First-principles data

We ran HSE on Mg3O8V2 (R-3m) and found that its formation energy is -2.58 eV per atom.

When Ta5Nb (R-3m) is calculated with OFR2, the density of states within about 0.4 eV of the Fermi level is 1.000 states/eV per atom and the energy of mixing from Nb and Ta in the Fd-3m structure is -10.60 meV/atom.

When the CoLaOP(100) surface (P4/nmm) (3.9 Å thick film) is calculated with GGA-PBEsol, the net magnetic moment is 0.00 μB per atom.

When 1T-Se2Ti is calculated with DFT-LDA, the volume is 20.0 Å³ per atom. Measurements on it find a volume of 21.60 Å³/atom (diffraction).

When cobalt-site vanadium (6-fold site) in Co7Ge6Hf4 (Im-3m) (sublattice concentration 1/14) is calculated with HSE, the substitution energy is -0.51 eV.

When the MnRu2Ta3(110) surface (P4/mmm) (6.4 Å thick film) is calculated with GGA-PBEsol, the surface energy is 2.76 J/m².

When silicon-site arsenic (site 2 of 4) in Ni3Si8Ti (C2/m) (sublattice concentration 1/24) is calculated with r²SCAN, the density of states within about 0.4 eV of the Fermi level is 0.358 states/eV per atom.

When Ba6Ni5O15 (R32) is calculated with LDA+U, the largest spin moment on one atom is 1.574 μB.